DFT results

When titanium(IV) selenide [P2_1/c] is calculated with r²SCANh, the atomic volume is 21 Å³/atom. In experiments on TiSe2 (P-3m1), the volume is 21.60 Å³/atom (diffraction). We ran PBEsol on AgGa2AsTe2 [I-4m2] (remark: without LO-TO splitting) and found that its top zone-centre optical mode is 243 1/cm. We ran PET-OMat-S (machine-learned potential) on BaPtTe [I4_1md] and found that its lowest zone-center optical phonon frequency (negative if imaginary) is 42.65 1/cm. When Sc6BiSbPS3 [C2] is calculated with PBEsol, the formation enthalpy is -1.5 eV per atom.